DFT results

r2SCAN+rVV10 run on Ga4SnSb2Te (I-4) finished: average volume per atom = 29.0 Å3/atom
r2SCAN+rVV10 run on Gd₂IrHg (P4/mmm, tetragonal) finished: average volume per atom = 22.9 Å3/atom
r2SCAN run on ZrTi₂Ge (P4₂/n, tetragonal) finished: average volume per atom = 18.5 Å3/atom
r2SCAN run on LiGaAs₂O₇ (C2, monoclinic) finished: average volume per atom = 11.3 Å3/atom
r2SCAN run on ScMnRh₂ (P4/mmm, tetragonal) finished: average volume per atom = 15.2 Å3/atom
r2SCAN run on Ti₄NbN₄ (I4/m, tetragonal) finished: average volume per atom = 10.7 Å3/atom
r2SCAN run on Co7Si (Fm-3m) finished: average volume per atom = 10.8 Å3/atom
r2SCAN run on Li₂SrSiTe₄ (I4̄2m, tetragonal) finished: average volume per atom = 30.3 Å3/atom
HSE06 run on CsTaB₂O₆ (Pmn2₁, orthorhombic) finished: average volume per atom = 14.7 Å3/atom [lab value: volume = 14.41 Å³/atom (diffraction)]
r2SCAN run on Fe₅Ga₂Si (R3̄m, rhombohedral), nonmagnetic calculation finished: average volume per atom = 10.9 Å3/atom
r2SCAN run on FeBi2 (I4/mcm) finished: average volume per atom = 23.9 Å3/atom
r2SCAN+rVV10 run on Sr2MgH6 (P-3m1) finished: average volume per atom = 11.9 Å3/atom
r2SCAN run on YMn2GeC (Cmcm) finished: average volume per atom = 15.0 Å3/atom
PBEsol run on Ti₃NiO (Cmcm, orthorhombic) finished: average volume per atom = 12.4 Å3/atom
r2SCAN run on Fe13Co3 (P4/mmm) finished: average volume per atom = 11.5 Å3/atom
r2SCAN+rVV10 run on Cs₂Na₄Zn₂O₅ (P4₂/mnm, tetragonal) finished: average volume per atom = 16.8 Å3/atom
PBEsol run on ordered V₃W₁.₅Mo₀.₅ (P2₁/m, monoclinic) finished: average volume per atom = 13.9 Å3/atom
r2SCAN run on KBaBiO₄ (P4/nmm, tetragonal) finished: average volume per atom = 17.4 Å3/atom
r2SCAN run on Cu2MgSiSeS3 (Pmn21) finished: average volume per atom = 19.4 Å3/atom
r2SCAN run on Cs₄SiS₄ (P4₂/nmc, tetragonal) finished: average volume per atom = 36.1 Å3/atom
HSE06+D3 run on CuBe2GaTe4 (I-4) finished: average volume per atom = 23.6 Å3/atom
r2SCANh run on Cs₂CuMnCl₆ (I4/mmm, tetragonal) finished: average volume per atom = 26.4 Å3/atom
r2SCAN+U run on strontium manganese diphosphate (P2₁/c, monoclinic) finished: average volume per atom = 13.2 Å3/atom
r2SCAN run on CsBa₂Ga₂F₁₁ (I4/mmm, tetragonal) finished: average volume per atom = 17.1 Å3/atom